Experimentally, PbSe (Fm-3m) has a band gap of 0.27 eV (approximate). Within hybrid DFT (HSE06), rock-salt PbSe (Fm-3m) is found to have a theoretical band gap of 0.8 eV.

In the lab, SnO2 (P42/mnm) shows a band gap of 3.5 eV (rutile). rutile SnO₂ was studied in rev-vdW-DF2, where its theoretical band gap equals 0.8 eV.

In experiments on FeYO3 (Pnma), the band gap is 2.58 eV (indirect, n-type). orthorhombic FeYO₃ (Pnma, No. 62) was studied in r²SCAN+rVV10, where its theoretical band gap equals 1.6 eV.

TaAlCa₂O₆ (P2₁/c, No. 14) was studied in HSE06+D3, where its theoretical band gap equals 6.0 eV.

When Ta2SrO6 (Pnma) is measured, the band gap is 4.4 eV (powder, diffuse-reflection absorption spectroscopy). α-Ta₂SrO₆ was studied in r²SCAN+rVV10, corrected for spin-orbit coupling, where its theoretical band gap equals 3.8 eV.

Within B3LYP, FeCuSe₂ (P-42m, No. 111) is found to have a theoretical band gap of 1.8 eV.

Within r²SCAN+D4, rhombohedral CsGeCl₃ is found to have a theoretical band gap of 2.3 eV.

In the lab, PtSb2 (Pa-3) shows a band gap of 0.1 eV (pyrite, indirect, optical absorption). Within hybrid DFT (HSE06), pyrite-type PtSb₂ (Pa-3, No. 205) is found to have a theoretical band gap of 0.1 eV.

When RbCu2VS4 (Ama2) is measured, the band gap is 1.45 eV (optical measurement). Within DD-RSH-CAM with spin-orbit coupling, RbCu2VS4 (Ama2) (on the r2SCAN structure) is found to have a theoretical band gap of 3.1 eV.

When SbTeI (phase not stated) is measured, the optical gap is 1.25 eV (along c, light polarised E parallel to c). Within DFT (r2SCAN), SbTeI (C2/m) is found to have a theoretical band gap of 1.0 eV.

Within HSE06+D3, Ba3NiSb2O9 (P63mc) is found to have a theoretical band gap of 2.7 eV.

Within r²SCAN0, klockmannite CuSe (P6₃/mmc, No. 194) is found to have a theoretical band gap of 0.0 eV.

In experiments on TiFe2O4 (Fd-3m), the band gap is 2.12 eV. Within PBE0, TiFe₂O₄ (Imma, No. 74) is found to have a theoretical band gap of 2.1 eV.

In experiments on RbSc(SeO3)2 (P63mc), the optical gap is 4.9 eV (298 K, UV-vis diffuse reflectance). RbSc(SeO3)2 (P63mc) (on the r2SCAN structure) was studied in DD-RSH-CAM with spin-orbit coupling, where its theoretical band gap equals 8.1 eV.

Experimentally, Al2SrO4 (P21) has an optical gap of 6.5 eV (onset of fundamental absorption in VUV spectra). alpha-Al₂SrO₄ was studied in BEEF-vdW, where its theoretical band gap equals 4.3 eV.

In experiments on AlCaSiN3 (alloy, Cmc21), the band gap is 5.0 eV. Within revPBE, AlCaSiN₃ (Cc, No. 9) is found to have a theoretical band gap of 3.5 eV.